{"formula": "ordered NbAs0.5P0.5", "sg": "P-6m2, #187", "xc": "PBEsol", "remark": "without LO-TO splitting", "highest zone-center phonon [cm⁻¹]": 370}
{"formula": "BaCaHfO6Zr", "sg": "Pmmm, #47", "case": "at 9 GPa", "xc": "PBEsol", "lattice constant a [Å]": 4.058, "lattice constant b [Å]": 5.744, "lattice constant c [Å]": 5.750, "density [g/cm³]": 6.729, "mean distance to the nearest neighbour [Å]": 2.191, "shortest distance from Hf to its first shell of neighbours [Å]": 2.023}
{"formula": "HfNbMo2C2", "sg": "P3m1", "xc": "PBE", "density of states within about 0.2 eV of the Fermi level [states/eV per atom]": 0.445}
{"formula": "C4Ge2Si5Sn", "sg": "P3m1, #156", "xc": "SevenNet-0 (machine-learned potential)", "elastic constant C44 [GPa]": 42.68}
{"formula": "As2PbSn", "case": "two-dimensional (2D) nanosheet", "xc": "PBEsol", "calculated smallest direct gap [eV]": 0.732}
{"formula": "LaScO3", "sg": "P3m1", "xc": "PBE", "remark": "without LO-TO splitting", "highest zone-center phonon [cm⁻¹]": 566}
{"formula": "ordered WS0.5Se1.5", "case": "two-dimensional (2D) nanosheet, +1% uniaxial strain in its plane, at right angles to a shortest lattice vector", "xc": "GFN1-xTB (tight binding)", "electron effective mass [electron masses]": 0.45}
{"formula": "α-quartz O2Si", "sg": "P3221, #154", "xc": "RPBE+D3", "remark": "doubtful", "hole mass (harmonic mean over directions) [m_e]": 3.341}
{"formula": "Bi3Ga2In", "sg": "I-4m2, #119", "case": "+2% biaxial strain in the (001) plane", "xc": "PBE", "density of states within about 0.2 eV of the Fermi level [states/eV per atom]": 0.148, "energy relative to the unstrained cell [meV/atom]": 3.872, "mean in-plane stress, positive in tension [GPa]": 0.844}
{"formula": "ordered In0.75Al0.25Sb", "sg": "Pmm2, #25", "xc": "PBEsol", "shear modulus (Hill average) [GPa]": 22.08, "Young's modulus (Hill average) [GPa]": 56.87, "Poisson's ratio (Hill average)": 0.288, "Vickers hardness (empirical estimate) [GPa]": 3.334, "longitudinal speed of sound in a polycrystal [km/s]": 3.716, "transverse speed of sound in a polycrystal [km/s]": 2.027}
{"formula": "cinnabar (HgS)", "xc": "HSE06", "calculated smallest direct gap [eV]": 1.845, "lab value": "band gap 2.0 eV"}
{"formula": "BiKLi6O6", "sg": "R-3m, #166", "case": "+1% uniaxial strain along [1-100]", "xc": "HSE06@PBE", "calculated band gap [eV]": 3.0}
{"formula": "Al5As6In", "sg": "P3m1, #156", "case": "+1.2% shear strain between [1-100] and [11-20]", "xc": "HSE06@PBE", "calculated smallest direct gap [eV]": 1.792}
{"formula": "InAl3P2As2", "sg": "Pmm2", "case": "+3% biaxial strain in the (010) plane", "xc": "PBE", "electron effective mass [electron masses]": 0.11}
{"formula": "Si3C2Ge", "sg": "P3m1", "xc": "PET-OMat-S (machine-learned potential)", "formation energy [eV per atom]": 0.1}
{"formula": "Ga2PAs", "sg": "P-4m2", "xc": "PBEsol", "electron effective mass [electron masses]": 0.07}
{"formula": "BeCd2Se3", "sg": "P3m1, #156", "xc": "r2SCAN+D3(BJ)", "hole mass (harmonic mean over directions) [m_e]": 0.319}
{"formula": "ordered Mg0.5Zn0.5Te", "sg": "P-4m2, #115", "xc": "PBEsol", "calculated smallest direct gap [eV]": 1.550}
{"formula": "Fe3Mn", "sg": "R-3m", "xc": "MACE-MPA-0 (machine-learned potential)", "remark": "without LO-TO splitting", "highest zone-center phonon [cm⁻¹]": 240}
{"formula": "wurtzite MgTe", "xc": "PBEsol", "density [g/cm³]": 3.782, "mean distance to the nearest neighbour [Å]": 2.786, "lattice constant a [Å]": 4.559, "lattice constant c [Å]": 7.410, "mean distance from the Mg site to its 4 nearest neighbours [Å]": 2.788, "lab value": "density 3.85 g/cm³ (wurtzite), a = 4.54, c = 7.395 Å (diffraction)"}
{"formula": "KYSi2O6", "sg": "P4/mmm", "case": "at 4 GPa", "xc": "HSE06@PBE", "calculated band gap [eV]": 5.7}
{"formula": "Ge3Ni2Pt2Si", "sg": "Pm, #6", "xc": "PET-OMat-S (machine-learned potential)", "lowest optical phonon at the zone centre (negative if imaginary) [cm⁻¹]": 65.42}
{"formula": "Cr2F12KRb3", "sg": "P-4m2, #115", "xc": "r²SCAN", "largest spin moment on one atom [μB]": 1.950}
{"formula": "AlNO4", "sg": "I-4", "xc": "GW (G₀W₀@PBE)", "calculated smallest direct gap [eV]": 9.655}